DFT results

PtAg3 (space group Pm-3m); MS1; density of electronic states g(E) within roughly 0.4 eV on either side of the Fermi level 0.379 states/eV per atom
Pt5PdGe2Si (space group Cm), neutral Pt vacancy (site 1 of 3), 27-atom cell; PBEsol; density of electronic states g(E) within roughly 0.4 eV on either side of the Fermi level 0.225 states/eV per atom
V4Pd4AgAu3 (space group C2); PBEsol (remark: doubtful); density of electronic states g(E) within roughly 0.4 eV on either side of the Fermi level 0.797 states/eV per atom; largest single-site spin moment (m_max) 0.753 μ_B; mixing enthalpy with respect to C2/c VPdAu and C2/c VPdAg -3.671 meV atom⁻¹
Mg4Pd9AuP4 (space group Cm), close pair; HSEsol; density of electronic states g(E) within roughly 0.4 eV on either side of the Fermi level 0.191 states/eV per atom
TaW3S7Te (space group P1), neutral S vacancy (site 5 of 7), 24-atom cell; HSE06+D3(BJ); density of electronic states g(E) within roughly 0.4 eV on either side of the Fermi level 0.191 states/eV per atom
Ti5Ta3C4 (space group Cm), nitrogen atom occupying a carbon lattice site (next to 2 Ta and 4 Ti), 1 in 8; HSE06; density of electronic states g(E) within roughly 0.4 eV on either side of the Fermi level 0.439 states/eV per atom
CuIn2 (space group I41/acd), neutral Cu-on-In antisite (10-fold site), 24-atom cell; PBEsol; density of electronic states g(E) within roughly 0.4 eV on either side of the Fermi level 0.321 states/eV per atom
Ag2CuSbS4 (space group I-42m), arsenic atom occupying a sulfur lattice site, 1 in 16; r2SCAN; density of electronic states g(E) within roughly 0.4 eV on either side of the Fermi level 0.223 states/eV per atom
L12 MnNi3, gold atom occupying a manganese lattice site, 1 in 8; PBEsol; density of electronic states g(E) within roughly 0.4 eV on either side of the Fermi level 1.247 states/eV per atom; spin polarisation in the vicinity of the Fermi level 9.35 %; total spin moment ms of the cell 32.2 μ_B; largest single-site spin moment (m_max) 3.098 μ_B
V3Ga2N (space group P4_132), fluorine atom occupying a nitrogen lattice site, 1 in 4; r2SCAN; density of electronic states g(E) within roughly 0.4 eV on either side of the Fermi level 0.638 states/eV per atom
V2RhPt (space group Cmmm), neutral Pt-on-Rh antisite, 32-atom cell; r2SCAN+SOC; density of electronic states g(E) within roughly 0.4 eV on either side of the Fermi level 0.821 states/eV per atom
CuSnO3 (space group R-3); r2SCAN; density of electronic states g(E) within roughly 0.4 eV on either side of the Fermi level 0.460 states/eV per atom; spin polarisation in the vicinity of the Fermi level -99.91 %; largest single-site spin moment (m_max) 0.659 μ_B
Ba2AgAuAs2 (space group P-6m2); revTPSS; density of electronic states g(E) within roughly 0.4 eV on either side of the Fermi level 0.127 states/eV per atom
YPt3Ni2 (space group P6/mmm), Co substituting for Ni, 1 in 12; rev-vdW-DF2; density of electronic states g(E) within roughly 0.4 eV on either side of the Fermi level 0.921 states/eV per atom; spin polarisation in the vicinity of the Fermi level -4.73 %; total spin moment ms of the cell 1.152 μ_B; largest single-site spin moment (m_max) 1.186 μ_B
La2ZnGa2 (space group C2/m), neutral Ga interstitial, 30-atom cell; HSE06; density of electronic states g(E) within roughly 0.4 eV on either side of the Fermi level 0.467 states/eV per atom
CuMnAs (space group P4/nmm); PBEsol; density of electronic states g(E) within roughly 0.4 eV on either side of the Fermi level 0.406 states/eV per atom; largest single-site spin moment (m_max) 2.983 μ_B; vs measured: CuMnAs (tetragonal Cu2Sb type, P4/nmm): ordered moment = 3.6 μB (film, for Mn, 300 K, neutron diffraction)
V2NbMoTe8 (space group Pmm2); r2SCAN; density of electronic states g(E) within roughly 0.4 eV on either side of the Fermi level 0.408 states/eV per atom; spin polarisation in the vicinity of the Fermi level 10.78 %; largest single-site spin moment (m_max) 1.315 μ_B
Ca2IrRh3 (space group R-3m), platinum atom occupying an iridium lattice site, 1 in 4; LDA (VWN); density of electronic states g(E) within roughly 0.4 eV on either side of the Fermi level 1.082 states/eV per atom
La2Co3CuAs4 (space group P-4m2), Al substituting for As (site 2 of 3), 5% Al; r2SCAN+rVV10; density of electronic states g(E) within roughly 0.4 eV on either side of the Fermi level 0.432 states/eV per atom; spin polarisation in the vicinity of the Fermi level -5.72 %; total spin moment ms of the cell 6.781 μ_B; largest single-site spin moment (m_max) 1.677 μ_B
Hf7TiC8 (space group C2/m); r2SCAN; density of electronic states g(E) within roughly 0.4 eV on either side of the Fermi level 0.127 states/eV per atom
Ba2Pd3Ga4Sn (space group C222), neutral gallium vacancy defect (site 1 of 3), 30-atom cell; r2SCAN; density of electronic states g(E) within roughly 0.4 eV on either side of the Fermi level 0.487 states/eV per atom
VFeIrPt (space group Pmmm); r2SCAN (remark: doubtful); density of electronic states g(E) within roughly 0.4 eV on either side of the Fermi level 0.540 states/eV per atom; spin polarisation in the vicinity of the Fermi level -63.53 %; largest single-site spin moment (m_max) 3.107 μ_B
Hf4BN3 (space group Pm-3m); LDA+SOC; density of electronic states g(E) within roughly 0.4 eV on either side of the Fermi level 0.276 states/eV per atom
Mg2PtPd (space group Cmmm); r2SCAN; density of electronic states g(E) within roughly 0.4 eV on either side of the Fermi level 0.230 states/eV per atom